Calculations on skutterudite RhAs₃ with vdW-DF3-opt2 yield a ΔE_f of -0.4 eV/atom. In experiments on Zr5Sn3 (P63/mcm), the formation enthalpy is -570 kJ/mol. Calculations on Zr5Sn3 [P63/mcm] with r²SCAN0 yield a ΔE_f of -0.7 eV/atom. Calculations on half-Heusler TiNiSn with r²SCAN+D3 yield a ΔE_f of -0.6 eV/atom. Measurements on LaRh (Cmcm) find a formation enthalpy of -0.584 eV/atom (298 K, high temperature calorimetry). Calculations on LaRh [Cmcm, orthorhombic] with r2SCAN yield a ΔE_f of -0.8 eV/atom. Calculations on Sr₂SnSe₅ [P2₁2₁2, orthorhombic] with PBEsol yield a ΔE_f of -1.2 eV/atom. In experiments on AlP (F-43m), the formation enthalpy is -164.4 kJ/mol (zincblende, 298.15 K). With OFR2, we obtain for cubic AlP a ΔE_f of -0.7 eV/atom. As measured, FePd3 (Pm-3m) has a formation enthalpy of -63.99 kJ/mol (high-temperature direct synthesis calorimetry). With r²SCAN+rVV10, we obtain for L12 FePd₃ [Pm3̄m, cubic] a ΔE_f of -0.2 eV/atom. Calculations on Hf5Sn3 [P63/mcm] with r²SCAN+rVV10 yield a ΔE_f of -0.5 eV/atom. Calculations on omeiite (OsAs2) [Pnnm] with PBEsol yield a ΔE_f of -0.2 eV/atom. With revPBE, we obtain for rynersonite (CaTa₂O₆) a ΔE_f of -2.9 eV/atom. Experiment gives RbBO2 (R-3c) a formation enthalpy of -971 kJ/mol, or -2.516 eV/atom (298 K). Calculations on RbBO₂ [R3̄c, rhombohedral] with r2SCAN yield a ΔE_f of -2.4 eV/atom. When U3Si (I4/mcm) is measured, the formation enthalpy is -105 kJ/mol (at 298 K, by calorimetry). Calculations on tetragonal U₃Si with SCAN yield a ΔE_f of -0.2 eV/atom. As measured, CuSiO3·H2O (R-3) has a formation enthalpy of -324.8 kcal/mol for CuSiO3(H2O), or -1.761 eV/atom (dioptase). With revPBE+D3, we obtain for CuSiO₃·H₂O [R3̄, rhombohedral] a ΔE_f of -1.4 eV/atom. Calculations on Ca4PrO(BO3)3 [Cm] with revPBE yield a ΔE_f of -2.8 eV/atom. With BEEF-vdW, we obtain for BaMnO₃ [P6₃mc, hexagonal] a ΔE_f of -2.4 eV/atom. Calculations on Sr₂Bi₂O₅ [Pnma, orthorhombic] with HSEsol yield a ΔE_f of -2.0 eV/atom. With r2SCAN, we obtain for orthorhombic Cd₂SnO₄ a ΔE_f of -1.5 eV/atom. With PBEsol, we obtain for zircon-type NdVO₄ a ΔE_f of -3.1 eV/atom. With r²SCAN0, we obtain for post-perovskite CaPtO₃ a ΔE_f of -1.8 eV/atom. Experiment gives Cu2SnS3 (Cc) a formation enthalpy of -263.8 kJ/mol (powder, measured enthalpy of 2CuS + SnS reaction). With BLYP, we obtain for mohite (Cu₂SnS₃) a ΔE_f of -0.4 eV/atom. As measured, GeS (Pnma) has a formation enthalpy of -69 kJ/mol (298 K). Calculations on orthorhombic GeS [Pnma, orthorhombic] with BEEF-vdW yield a ΔE_f of -0.3 eV/atom. With vdW-DF3-opt2, we obtain for Cs2Hg3S4 [Ibam] a ΔE_f of -0.6 eV/atom. With PBEsol, we obtain for Tb₄GaSbS₉ [Aea2, orthorhombic] a ΔE_f of -1.6 eV/atom. Calculations on PrFe4P12 [Im-3] with r2SCAN yield a ΔE_f of -0.5 eV/atom. With vdW-DF2, we obtain for CsGeB₃O₇ [Pna2₁, orthorhombic] a ΔE_f of -2.4 eV/atom. Calculations on Na2SrGeS4 [R3c] with revPBE yield a ΔE_f of -1.1 eV/atom. In the lab, ScPd (Pm-3m) shows a formation enthalpy of -178 kJ/mol (give or take 0.023, by direct synthesis calorimetry). Calculations on ScPd [Pm-3m] with rev-vdW-DF2 yield a ΔE_f of -0.9 eV/atom. When CsBr (Pm-3m) is measured, the formation enthalpy is -405.8 kJ/mol (298.15 K, evaluated thermochemical data). Calculations on B2 CsBr with r²SCANh yield a ΔE_f of -2.1 eV/atom. Calculations on NiTa2O6 [P42/mnm] with LDA yield a ΔE_f of -2.6 eV/atom. Measurements on Ba2TiO4 (P21/c) find a formation enthalpy of -2243 kJ/mol. Calculations on monoclinic Ba₂TiO₄ with SCAN yield a ΔE_f of -3.3 eV/atom. Calculations on K₂Ce(PO₄)₂ [I4₁/amd, tetragonal] with PBE yield a ΔE_f of -2.6 eV/atom. With LDA, we obtain for pyrochlore KOs₂O₆ a ΔE_f of -1.5 eV/atom.